Calculated properties

crystal  space group  case  theory  remark  computed band gap [eV]  experimental value
ZnV2O6  C2  -  RS-DDH  -  4.74  ZnV2O6 (C2/m): band gap = 2.09 eV (powder, diffuse reflectance)
ZnMg3O4  #12  -  DD-r2SCANH  -  6.66  -
Pb2Si3  C2/m  on the lattice of Sn2Si3  DFT (PBEsol)  -  0.00  -
CdSnGeZnO4  #6  under +3% shear between [010] and [001]  PBE0+SOC  doubtful: the step to a band edge, which was taken from another method's bands, may not hold here  2.39  -
2H-ZnS  -  -  DD-r2SCANH  -  4.03  band gap = 3.91 eV (2H, 2 K, gap at Gamma)
Au2RhBa  #166  with the lattice vectors of BaRhCu2  HSE03+SOC  -  0.00  -
AlMo3CN  #164  with the lattice vectors of Ti3AlCN  HISS  -  0.00  -
ZnAgCu2  #99  -  DFT (PBEsol)  -  0.00  -
BaGeF4  Amm2  -  r2SCAN meta-GGA  -  4.15  -
Ga3PAs2  #119  -1.2% (001) biaxial strain  PBE0  -  2.50  -
AgIn2NiBi2  F222  -  mBEEF  -  0.00  -
HfPbSe3Te  P3m1  +1.6% biaxial strain in the (0001) plane  r2SCAN+D3(BJ)  -  0.00  -
NaCsPH  #156  under 2 GPa pressure  GW (G₀W₀@HSE06)  -  3.06  -
PdTaTe3S  #8  with the lattice vectors of PtPdTe3S  HSE06+D3(BJ)  -  0.00  -
In2Pt2CdMg  #115  -  vdW-DF-cx  -  0.00  -
HgBe3S2Se2  #42  -  GW (G₀W₀@HSE06)  -  3.40  -